Computed values

compound & symmetry & case & method & remark & result & experimental value \\
\hline
CsNa$_2$CuS$_2$ & I4mm & neutral S vacancy (site 2 of 2), periodic cell with 30 atoms & HSE06 & - & calculated maximum bandgap in the neighbourhood of the Fermi energy 2.322 eV; calculated occupied-unoccupied gap 2.322 eV & - \\
moissanite-6H (SiC) & - & Nb-for-Si substitution (site 2 of 3), sublattice concentration 1/24 & HSE06 & doubtful: a hybrid seldom loses a moment, so this one has probably kept a false state from its start & calculated maximum bandgap in the neighbourhood of the Fermi energy 2.516 eV; calculated occupied-unoccupied gap 0.000 eV; cell spin magnetic moment 0.000 μ_B; max. atomic spin moment m$_s$ 0.000 μ_B & undoped SiC (6H, P63mc): band gap 2.86 eV (298 K, indirect) \\
CuAlSSe & I2$_1$2$_1$2$_1$ & Zn-for-Al substitution, with 12.5% zinc & HSE06 & - & calculated maximum bandgap in the neighbourhood of the Fermi energy 2.552 eV; calculated occupied-unoccupied gap 0.000 eV & - \\
wolframite-type MgWO$_4$ & - & Ni-for-Mg substitution, sublattice concentration 1/8 & PBE0 & - & calculated maximum bandgap in the neighbourhood of the Fermi energy 5.444 eV; calculated occupied-unoccupied gap 5.444 eV; cell spin magnetic moment 2 μ_B; max. atomic spin moment m$_s$ 1.762 μ_B & undoped MgWO4 (wolframite, monoclinic, P2/c): band gap 4.06 eV \\
Ga$_6$Se$_5$S & - & Te-for-Se substitution (site 4 of 5) in a sheet, sublattice concentration 1/15 & HSE06 & - & calculated maximum bandgap in the neighbourhood of the Fermi energy 2.884 eV; calculated occupied-unoccupied gap 2.884 eV & - \\
Sr2FeAuO6 & R-3 & La substituting for Sr, 1 in 6 & HSE06 & not the ground state & calculated maximum bandgap in the neighbourhood of the Fermi energy 0.851 eV; calculated occupied-unoccupied gap 0.000 eV; cell spin magnetic moment 14 μ_B; max. atomic spin moment m$_s$ 4.036 μ_B & - \\
ordered Ga$_{0.875}$Al$_{0.125}$As & Fmm2 & Si-for-Ga substitution (site 2 of 3), sublattice concentration 1/14 & HSE06 & - & calculated maximum bandgap in the neighbourhood of the Fermi energy 1.343 eV; calculated occupied-unoccupied gap 0.000 eV & - \\
wurtzite-stannite Cu$_2$ZnSiSe$_4$ & - & Ni-for-Cu substitution, sublattice concentration 1/8 & HSE06 & - & calculated maximum bandgap in the neighbourhood of the Fermi energy 1.607 eV; calculated occupied-unoccupied gap 1.607 eV; cell spin magnetic moment 1 μ_B; max. atomic spin moment m$_s$ 0.954 μ_B & undoped Cu2ZnSiSe4 (orthorhombic, wurtzite-derived, Pmn21): band gap 2.2 eV \\
Mg$_4$HfSnO$_8$ & F$\bar{4}$3m & Sb-for-Sn substitution, sublattice concentration 1/4 & r2SCAN+D3(BJ) & - & calculated maximum bandgap in the neighbourhood of the Fermi energy 2.417 eV; calculated occupied-unoccupied gap 0.128 eV & - \\
K3Ir2O6 & R-3 & Rb substituting for K, 1 in 12 & r2SCAN+SOC & doubtful & calculated maximum bandgap in the neighbourhood of the Fermi energy 0.286 eV & - \\
Ba$_3$HfTi$_2$O$_9$ & P$\bar{3}$m1 & - & SCAN+rVV10 & - & calculated maximum bandgap in the neighbourhood of the Fermi energy 2.590 eV; calculated occupied-unoccupied gap 2.590 eV & - \\
K2Ag2TiSe4 & C222 & Sr substituting for K, 1 in 8 & PBEsol & - & calculated maximum bandgap in the neighbourhood of the Fermi energy 1.129 eV; calculated occupied-unoccupied gap 0.000 eV & - \\
Ga$_2$B$_2$P$_3$Sb & P1 & - & vdW-DF3-opt1 & - & calculated maximum bandgap in the neighbourhood of the Fermi energy 0.502 eV; calculated occupied-unoccupied gap 0.502 eV & - \\
KH$_4$F$_5$ & I4$_1$/a & - & GW (G0W0@r2SCAN) & - & calculated maximum bandgap in the neighbourhood of the Fermi energy 12.64 eV; calculated occupied-unoccupied gap 12.64 eV & - \\
hexagonal delafossite YCuO$_2$ & - & Hg-for-Cu substitution, sublattice concentration 1/8 & HSE06 & - & calculated maximum bandgap in the neighbourhood of the Fermi energy 1.333 eV; calculated occupied-unoccupied gap 1.084 eV; cell spin magnetic moment 1 μ_B; max. atomic spin moment m$_s$ 0.201 μ_B & undoped YCuO2 (phase not stated): optical gap 3.5 eV \\
LiNbO$_2$ & P6$_3$/mmc & Sb-for-Nb substitution, sublattice concentration 1/8 & HISS & - & calculated maximum bandgap in the neighbourhood of the Fermi energy 1.278 eV; calculated occupied-unoccupied gap 0.791 eV & - \\
AgHS & C2/m & - & TASK & - & calculated maximum bandgap in the neighbourhood of the Fermi energy 1.631 eV; calculated occupied-unoccupied gap 1.631 eV & - \\
Sr2AlNbO6 & Fm-3m & Mo substituting for Nb, 1 in 4 & HSE06 & - & calculated maximum bandgap in the neighbourhood of the Fermi energy 1.931 eV; calculated occupied-unoccupied gap 1.561 eV; cell spin magnetic moment 1 μ_B; max. atomic spin moment m$_s$ 0.800 μ_B & - \\
Ag$_2$BiSbSe$_4$ & Imma & Te-for-Se substitution (next to 3 Ag, 1 Bi and 2 Sb), sublattice concentration 1/16 & HISS & - & calculated maximum bandgap in the neighbourhood of the Fermi energy 0.821 eV; calculated occupied-unoccupied gap 0.821 eV & - \\
GeBi$_2$Te$_4$ & R$\bar{3}$m & - & r2SCAN+rVV10 & - & calculated maximum bandgap in the neighbourhood of the Fermi energy 0.802 eV; calculated occupied-unoccupied gap 0.802 eV & band gap 0.2 eV (0 K) \\
chalcopyrite MgSiP$_2$ & I$\bar{4}$2d & Ag-for-Mg substitution, sublattice concentration 1/10 & SCAN+rVV10 & - & calculated maximum bandgap in the neighbourhood of the Fermi energy 1.141 eV; calculated occupied-unoccupied gap 0.000 eV & undoped MgSiP2 (chalcopyrite, I-42d): band gap 2.34 eV (UV-vis-NIR transmittance) \\
IrN$_2$ & P2$_1$/c & - & PBEsol0 & - & calculated maximum bandgap in the neighbourhood of the Fermi energy 1.934 eV; calculated occupied-unoccupied gap 1.934 eV & - \\
Tl$_2$InBiBr$_6$ & R3 & neutral H at an interstitial site, periodic cell with 30 atoms & r2SCAN & - & calculated maximum bandgap in the neighbourhood of the Fermi energy 0.645 eV; calculated occupied-unoccupied gap 0.611 eV & - \\
WMo3SSe7 & P3m1 & - & GFN1-xTB (tight binding) & doubtful: it relaxed to a cell whose proportions differ from the given one's by over 8% & calculated maximum bandgap in the neighbourhood of the Fermi energy 0.579 eV; calculated occupied-unoccupied gap 0.579 eV & - \\